Calculated properties

formula; symmetry; system; functional; remark; result; experiment
Sn2Pt2S4Te3Se; -; sheet; GGA-PBE; doubtful; WF 4.7 eV; -
AuAg9InBi; Pm, monoclinic; -; vdW-DF-cx; -; DOS near EF (about ±0.4 eV) 0.275 states/eV per atom; -
In8WSSe6; P3m1, trigonal; at 1.5 GPa; r2SCAN+rVV10; -; volume per atom 27 Å³/atom; -
HfV2Nb2N5; I4mm; -; SevenNet-l3i5 (machine-learned potential); -; "modulus of rigidity (Hill average) 84.33 GPa; Young's modulus (Voigt–Reuss–Hill average) 230.4 GPa; elastic stiffness constant C11 415.4 GPa; elastic stiffness constant C12 273.6 GPa; elastic stiffness constant C13 170.1 GPa; elastic stiffness constant C33 522.1 GPa"; -
GeSi3; C2/m; -1.5% uniaxial strain along [100]; GFN1-xTB (tight binding); -; calculated energy gap 0.2 eV; -
Ba2CaFeO4; Pmmm, orthorhombic; -; SevenNet-0 (machine-learned potential); -; wavenumber of the lowest-lying optical phonon at the Brillouin zone centre (negative if imaginary) -147.1 cm-1; -
GeSc4Te7; P-3m1; -; rVV10; -; ΔHf -1.0 eV/atom; -
Hf3ZrS8; P-4m2, tetragonal; -; GGA-PBE; -; hole effective mass mh* harmonically averaged over directions 0.395 m_e; -
HfSnS4; P3m1; +0.75% shear strain between [1-100] and [11-20]; rev-vdW-DF2; -; "ΔE vs. the undeformed cell 0.198 meV atom⁻¹; σ_shear 0.387 GPa"; -
Mg2LiGe; F-43m, cubic; -; r²SCAN; -; ΔHf -0.1 eV/atom; -
pyrite-type platinum diphosphide; Pa-3, cubic; -; rev-vdW-DF2; -; volume per atom 16 Å³/atom; volume 15.40 Å³/atom (diffraction)
PbS (lead monosulfide); F-43m, cubic; -; GGA-PBEsol; doubtful: the cell is unstable against strain in DFT; "elastic stiffness constant C11 40.72 GPa; elastic stiffness constant C12 38.42 GPa; elastic stiffness constant C44 -7.50 GPa"; -
Ga5AlP2As4; R3, rhombohedral; at 6 GPa; GGA-PBEsol; -; volume per atom 20 Å³/atom; -
BaMnPd2; P4/mmm, tetragonal; -; DFT-LDA; -; "DOS near EF (about ±0.2 eV) 0.523 states/eV per atom; mean magnitude of the group velocity on the Fermi surface 4.308 10⁵ m/s; spin polarization P close to the Fermi level 5.85 %; largest single-site spin moment (m_max) 3.905 μ_B"; -
Hf4AlGeC2; P-6m2; -; PET-OMat-S (machine-learned potential); -; wavenumber of the lowest-lying optical phonon at the Brillouin zone centre (negative if imaginary) 54.22 cm-1; -
GaInAsSb; R3m, rhombohedral; -; PET-OMAD-S (machine-learned potential); without LO-TO splitting; maximum zone-center phonon frequency (no LO-TO splitting) 234 cm-1; -